DFT results

La3Al3N2O6 [Cm], [001] axis strained uniaxially by +2.4% | DFT-PBEsol | volume 15 Å³ per atom
MgBi [P-6m2] | DFT-PBEsol | volume 27 Å³ per atom
hcp technetium, at p = 10 GPa | DFT-PBEsol | volume 14 Å³ per atom [lab value: Tc (P63/mmc) at ambient pressure: volume 14.30 Å³/atom (diffraction)]
Ni3Si [Pm-3m] | DFT (LDA) | volume 10 Å³ per atom
In2AlP2As [I-4m2] | MACE-MPA-0 (machine-learned potential) | volume 25 Å³ per atom
Hf2AlC MAX phase | rev-vdW-DF2 | volume 16 Å³ per atom
Hg2TeS [R-3m] | DFT-PBEsol | volume 24 Å³ per atom
Cs2InSbBr6 [Fm-3m], -3% biaxial strain in the (111) plane | DFT-PBE | volume 41 Å³ per atom
In3Ga2AlAs6 [P-4m2] | DFT-PBEsol | volume 25 Å³ per atom
Mo2Nb2CN3 [I4/mmm], at p = 10 GPa | MACE-MPA-0 (machine-learned potential) | volume 10 Å³ per atom
SnBi2Sb2Te7 [P3m1], (0001) in-plane biaxial strain of +2.4% | rev-vdW-DF2 | volume 34 Å³ per atom
In2GaAlSbAs3 [Pmm2] | DFT-PBEsol | volume 27 Å³ per atom
SiGe [Cm] | CHGNet 0.3.0 (machine-learned potential) | volume 22 Å³ per atom
Mg2HgZnO4 [P4mm] | DFT-r2SCAN | volume 11 Å³ per atom
ScB2N3 [R32] | rVV10 | volume 12 Å³ per atom
ZnIn6GeN8 [P3m1] | PBE+D3(BJ) | volume 15 Å³ per atom
Ti2V4TaNbSi8 [Amm2] | DFT-r2SCAN (remark: doubtful: it relaxed to a cell whose proportions differ from the given one's by over 8%) | volume 14 Å³ per atom
RbK2FeO3 [C2/m] | PBE+U | volume 20 Å³ per atom
Ba2ZrPbO6 [P4/mmm] | RPBE | volume 16 Å³ per atom
scheelite-type calcium molybdenum oxide, (001) in-plane biaxial strain of -1.5% | DFT-r2SCAN | volume 13 Å³ per atom [lab value: unstrained CaMoO4 (I41/a): volume 12.99 Å³/atom (298 K, diffraction)]
HfO2 [Pca21], -0.8% uniaxial strain along [010] | DFT-PBE | volume 11 Å³ per atom [lab value: unstrained HfO2 (P21/c): volume 11.53 Å³/atom (diffraction)]
CSi7 [R3m] | GFN1-xTB (tight binding) | volume 19 Å³ per atom
NbRu2Al [P4/mmm] | revPBE | volume 15 Å³ per atom [lab value: NbRu2Al (Fm-3m): volume 14.43 Å³/atom (diffraction)]
Zn2SSe [R3m], at p = 3 GPa | MACE-MPA-0 (machine-learned potential) | volume 21 Å³ per atom
AlB2N2P [P3m1] | DFT (LDA) | volume 9 Å³ per atom
CsCu2Br3 [Cmcm] | DFT-PBE | volume 31 Å³ per atom [lab value: volume 29.52 Å³/atom (diffraction)]
GeSi5C6 [P31m] | DFT-PBEsol | volume 11 Å³ per atom
TaTi3Si3Ge [Pm] | optB88-vdW | volume 16 Å³ per atom
CdCoO2 [R-3m], +2.4% biaxial strain in the (0001) plane | DFT-PBEsol | volume 11 Å³ per atom
iron platinum (FePt) [R-3m] | PET-OMat-S (machine-learned potential) | volume 14 Å³ per atom [lab value: FePt (P4/mmm): volume 13.70 Å³/atom (diffraction)]
alpha-zirconium monosilicide | PET-MAD-S 1.6 (machine-learned potential) | volume 18 Å³ per atom [lab value: volume 17.41 Å³/atom (diffraction)]
CoVSe4 [Cmmm], at p = 5 GPa | AM05 | volume 18 Å³ per atom